First-principles data

Formula; Space group; System; Theory; Remark; Volume [Å³ per atom]; measured
In0.896Ga0.104Se; R3m; statistically disordered mixed crystal; r2SCAN+rVV10; -; 28.9; -
Hf2Ti2N3; C2/m; -; r2SCAN; -; 12.0; -
La3VO6; Cmc2_1; -; r2SCAN+U; -; 16.0; -
TeO1.25S0.75; P4_12_12; statistically disordered mixed crystal; r2SCAN; The cell didn't keep the structure that is given, since its atoms moved up to 1.7 Å from their sites and it was strained by 5%, so its values are those of a distorted form; 20.8; -
LuGa2; Imma; -; r2SCAN; -; 18.9; -
Ba3Si6O12N2; P-3; -; r2SCAN; -; 13.8; -
AlRhO3; R-3c; random alloy; r2SCAN; -; 9.6; -
SrMo0.5Ge0.5O3; P4/mmm; random alloy; r2SCAN+U; -; 12.0; -
YTi0.5Fe0.5O3; Pnma; random alloy; r2SCAN+U; -; 11.6; -
NiAl0.233Zn0.767; Pm-3m; random alloy; r2SCAN; -; 11.6; -
Ti4Mn2N; Fd-3m; -; r2SCAN; -; 13.6; -
Ti2Al0.5Ga0.5C; P63/mmc; random alloy; r2SCAN; -; 13.7; -
Ni0.476Co0.524Si2; Fm-3m; statistically disordered mixed crystal; r2SCAN; -; 12.6; -
GeTa2O6; Cc; -; r2SCAN; -; 12.7; -
Ni0.25Cu0.75WO4; P2/c; statistically disordered mixed crystal; r2SCAN+U; The cell didn't keep the structure that is given, since it was strained by 5%, so its values are those of a distorted form; 10.9; -
Y1.5Sc0.5O3; Ia-3; statistically disordered mixed crystal; r2SCAN; -; 14.1; -
Sr3NiRhO6; R-3c; -; r2SCAN; -; 13.3; -
Ta2GaC; R3m; -; r2SCAN; -; 14.1; -
Cu2Te; C2/m; -; r2SCAN+rVV10; -; 18.7; -
In0.108Ga0.892P; F-43m; random alloy; r2SCAN+rVV10; -; 20.6; -
Cu2CdSiSe3S; Pmn21; random alloy; r2SCAN; -; 21.5; -
Mo3Si0.25Ga0.75; Pm-3n; random alloy; r2SCAN; -; 14.9; -
Y2Mo1.5Mn0.5O7; Fd-3m; statistically disordered mixed crystal; r2SCAN+U; -; 12.2; -
CeAgAu; P-6m2; -; r2SCAN; -; 23.6; -
europium-intercalated graphite (EuC6); -; -; r2SCAN; -; 11.0; -
LaCuMgFeO6; Pc; -; r2SCAN; -; 10.7; -
DyCrO4; I41/amd; -; r2SCAN; -; 13.1; volume = 13.34 Å³/atom (diffraction)
Mg3NiO4; Pm-3m; -; r2SCAN+U; -; 9.3; -
Ba2Bi2O5; P2_1/c; -; r2SCAN; -; 18.9; -
YTi0.125V0.875O3; Pnma; random alloy; r2SCAN+U; -; 11.3; -
Co3InSnS2; R-3m; -; r2SCAN; -; 15.4; -
C20H4F10O6; P21/c; -; r2SCAN+rVV10; -; 11.7; -